{"formula": "Na2CdGeO4", "sg": "I-4", "xc": "HSE06 hybrid DFT", "mean atomic volume [Å³/atom]": 14.7}
{"formula": "MgMnCoPt", "sg": "P-43m", "xc": "r2SCAN meta-GGA", "mean atomic volume [Å³/atom]": 13.9}
{"formula": "Ba2LaNbO6", "sg": "C2/m", "xc": "HSE06 hybrid DFT", "mean atomic volume [Å³/atom]": 16.0, "experimental value": "volume 16.10 Å³/atom (diffraction)"}
{"formula": "brookite TiO2", "case": "-0.75% equibiaxial strain in (001)", "xc": "DFT (PBEsol)", "mean atomic volume [Å³/atom]": 10.6, "experimental value": "unstrained TiO2 (Pbca): volume 10.72 Å³/atom (diffraction)"}
{"formula": "orthorhombic BaSi2", "sg": "Pnma", "case": "+1.2% biaxial strain in the (100) plane", "xc": "MACE-MPA-0+D3(BJ) (machine-learned potential)", "mean atomic volume [Å³/atom]": 28.3, "experimental value": "unstrained BaSi2 (Pnma): volume 29.03 Å³/atom (diffraction)"}
{"formula": "Nb2Cr3N5", "sg": "P-6m2", "xc": "r2SCAN meta-GGA", "mean atomic volume [Å³/atom]": 9.2}
{"formula": "C16H4Cl4N4", "sg": "P-1", "xc": "HSE06+D3(BJ)", "mean atomic volume [Å³/atom]": 12.8, "experimental value": "volume 12.89 Å³/atom (296 K, diffraction)"}
{"formula": "TiRuFe2", "sg": "P4/mmm", "xc": "DFT (PBEsol)", "remark": "not the ground state", "mean atomic volume [Å³/atom]": 12.5}
{"formula": "CsRbLa2O4", "sg": "P-6m2", "case": "-3% [1-100] uniaxial strain", "xc": "HSE06 hybrid DFT", "mean atomic volume [Å³/atom]": 20.1}
{"formula": "Ag6GeSO8", "sg": "I4_1/amd", "case": "-1% equibiaxial strain in (001)", "xc": "DFT (PBEsol)", "mean atomic volume [Å³/atom]": 13.4, "experimental value": "unstrained Ag6GeSO8 (I41/amd): volume 14.42 Å³/atom (diffraction)"}
{"formula": "PbHgSSe", "sg": "P3m1", "xc": "DFT (PBEsol)", "mean atomic volume [Å³/atom]": 31.1}
{"formula": "Nb2Ni2Zn3", "sg": "C2/m", "case": "-2% [010] uniaxial strain", "xc": "DFT (PBEsol)", "mean atomic volume [Å³/atom]": 13.7}
{"formula": "Au2Pb", "sg": "Fm-3m", "xc": "AM05", "mean atomic volume [Å³/atom]": 23.9, "experimental value": "Au2Pb (Fd-3m): volume 20.75 Å³/atom (diffraction)"}
{"formula": "InAl4PSb4", "sg": "I-4", "case": "at 1 GPa", "xc": "r2SCAN meta-GGA", "mean atomic volume [Å³/atom]": 27.9}
{"formula": "RuSiO4", "sg": "Cmmm", "xc": "DFT (PBEsol)", "mean atomic volume [Å³/atom]": 9.1}
{"formula": "ZrW2S8", "sg": "P-3m1", "xc": "rev-vdW-DF2", "mean atomic volume [Å³/atom]": 25.3}
{"formula": "In4GaP5", "sg": "I-4", "xc": "DFT-LDA", "mean atomic volume [Å³/atom]": 23.8}
{"formula": "ZrTiSn2S8", "sg": "C2/m", "xc": "r2SCAN meta-GGA", "mean atomic volume [Å³/atom]": 22.9}
{"formula": "Cs2NaLaBr2Cl4", "sg": "I4/mmm", "xc": "PET-OMAD-S+D3(BJ) (machine-learned potential)", "mean atomic volume [Å³/atom]": 32.4}
{"formula": "Cd3Al2S5Se", "sg": "R3", "xc": "DFT (PBEsol)", "mean atomic volume [Å³/atom]": 24.2}
{"formula": "TaNbRu2Cu4", "sg": "Pmm2", "case": "-2% uniaxial strain along [001]", "xc": "DFT (PBEsol)", "mean atomic volume [Å³/atom]": 13.4}
{"formula": "Mg5Zr4", "sg": "I4/mmm", "xc": "HSE06 hybrid DFT", "mean atomic volume [Å³/atom]": 22.8}
{"formula": "Ag8Ge", "sg": "I4/mmm", "xc": "DFT (PBEsol)", "mean atomic volume [Å³/atom]": 16.7}
{"formula": "NaCa3Ta2O9", "sg": "P-3m1", "xc": "MACE-MPA-0 (machine-learned potential)", "mean atomic volume [Å³/atom]": 13.6}